First-principles data

Compound	Symmetry	System	Method	Remark	Result	experimental value
SnGeSe2S2	P2/m	-	PBE+D3(BJ)	-	mean atomic volume 22.6 Å³/atom	-
MoSeTe	No. 186	2D sheet, layer count 1	HSE06@PBE	doubtful	ionization potential 5.57 eV	-
ZrPbO4	I41/amd	-	DFT-PBEsol	-	E_form -2.02 eV per atom	-
Zr3GeO8	No. 121	indium replacing zirconium (In_Zr) (8-fold site), 1-in-6 replacement	BLYP	-	theoretical maximum bandgap in the neighbourhood of the Fermi energy 3.784 eV; theoretical E_LUMO − E_HOMO 0.000 eV	-
SnSi3	No. 31	(100) face, film thickness: 6.0 Å, termination: H	DFT-PBEsol	-	conduction band minimum below the vacuum level 3.43 eV	-
ScInNb2S4Se4	No. 8	-	vdW-DF-cx	-	theoretical band gap 0.00 eV	-
Fe6PtNi	No. 225	neutral missing platinum atom (v_Pt), pure-element reservoirs, 32-atom supercell	PET-OMat-S (machine-learned potential)	-	ΔE_f 2.52 eV	-
InGa3S4	No. 156	iodine replacing sulfur (I_S) (site 3 of 4), 1-in-16 replacement	DFT-r2SCAN	doubtful: the moment doesn't fit the electron count, so bands are partly filled on this k-mesh	total spin magnetic moment of the cell 0.810 μB; largest local magnetic moment (spin contribution) 0.071 μB	-
C49 HfSi2	No. 63	-	DFT-PBEsol	-	a-axis lattice constant 3.659 Å; unit-cell edge length b 14.39 Å; lattice constant c 3.642 Å; mass density 8.125 g/cm3; mean nearest-neighbour distance 2.558 Å; minimum distance between any two atoms 2.414 Å	a = 3.672, b = 14.57, c = 3.641 Å (diffraction, on the paper's own axes), density 8.03 g/cm³ (theoretical density)
HfMoCO	No. 156	niobium replacing hafnium (Nb_Hf), dopant: Nb, 25%	WC	-	density of electronic states g(E) within roughly 0.4 eV on either side of the Fermi level 0.426 states/eV per atom	-
TiSnSe4	No. 156	chromium replacing tin (Cr_Sn), 1-in-4 replacement	vdW-DF-cx	doubtful: it includes the strain energy of another functional's geometry	substitutional energy -0.15 eV	-
rutile MoO2	No. 136	(001) face, slab thickness = 6.4 Å	DFT-PBEsol	doubtful: a missing or small moment may come from starting with too little spin, or none	density of electronic states g(E) within roughly 0.2 eV on either side of the Fermi level 0.308 states/eV per atom	-
Ge2STe	Cm	(010) surface, 4.0 Å film	WC	-	theoretical band gap 1.05 eV	-
TaPO5	-	(100) film, about 10 Å thick (on the ordered crystal's own axes)	HSE06@PBE	-	theoretical band gap 4.49 eV	-
CdCl2-type MnCl2	-	2D sheet, layer count 3	DFT-PBEsol	not the ground state	largest local magnetic moment (spin contribution) 4.375 μB	-
InGa5P6	No. 156	-	GFN1-xTB (tight binding)	-	C44 29.95 GPa	-
GeBiSbTe4	No. 160	-	optB88-vdW	-	lowest zone-center optical phonon frequency (negative if imaginary) 31.91 cm⁻¹	-
TiGeSi	No. 22	-	PET-MAD-S 1.6 (machine-learned potential)	-	E_form -0.44 eV per atom	-
HfZrTi2O8	No. 6	neutral missing oxygen atom (v_O) (site 1 of 8), pure-element reservoirs, 24-atom supercell	MACE-MPA-0 (machine-learned potential)	doubtful	ΔE_f 6.13 eV	-
hcp Rh	P63/mmc	(11-20) surface, 8.2 Å film	DFT (LDA)	-	density of electronic states g(E) within roughly 0.2 eV on either side of the Fermi level 1.650 states/eV per atom	-
AlVC2	No. 156	(11-20) face, slab thickness = 5.1 Å	rev-vdW-DF2	-	theoretical band gap 0.00 eV	-
Co3Ni2Si10	C2/m	-	DFT-PBE	-	minimum distance between any two atoms 2.301 Å	-
WSSe	P-3m1	-	GFN1-xTB (tight binding)	-	theoretical maximum bandgap in the neighbourhood of the Fermi energy 1.453 eV; theoretical E_LUMO − E_HOMO 1.453 eV	WSSe (P3m1): optical gap 1.84 eV (film, 1 layer, photoluminescence band centre)
Al7P4As3	No. 160	neutral missing arsenic atom (v_As) (site 2 of 3), pure-element reservoirs, 42-atom supercell	PBEsol+D3(BJ)	doubtful: it includes the strain energy of another functional's geometry	ΔE_f 4.05 eV	-
hcp Hf	-	(0001) face, slab thickness = 22.7 Å	PET-OMat-S (machine-learned potential)	-	E_surf 1.84 J/m2	-
FeNiSi2	No. 31	(010) face, slab thickness = 10.6 Å	MACE-MPA-0 (machine-learned potential)	-	E_surf 2.42 J/m2	-
zincblende BeTe	-	-	revPBE	-	mean atomic volume 22.8 Å³/atom	-
Ge7Si3	Cm	-	DFT-PBE	-	a-axis lattice constant 6.950 Å; unit-cell edge length b 4.015 Å; lattice constant c 16.50 Å	-
GaAlN2	No. 156	neutral native gallium interstitial (Ga_i), 36 atoms/cell	PBE0@PBE	doubtful	theoretical maximum bandgap in the neighbourhood of the Fermi energy 1.628 eV	-
CdHgBeTe3	No. 156	(11-20) face, slab thickness = 8.9 Å	DFT (LDA)	-	ionization potential 5.46 eV	-
ScZnInO4	R3m	(11-20) surface, 8.5 Å film	DFT (LDA)	-	theoretical min. direct gap 1.825 eV	-
Fe7WNi2	No. 38	-	PET-OMat-S (machine-learned potential)	-	arithmetic mean of the Voigt and Reuss shear moduli 62.63 GPa; VRH-averaged elastic modulus E 167.4 GPa; highest Gamma-point phonon wavenumber of the calculated cell 303.1 cm⁻¹; alloy formation enthalpy from the Fmmm parent compounds Fe4Ni and W4Ni 24.45 meV/atom; Poisson's ratio from the Hill-averaged bulk and shear moduli 0.337; polycrystalline P-wave velocity 5.115 km s⁻¹	-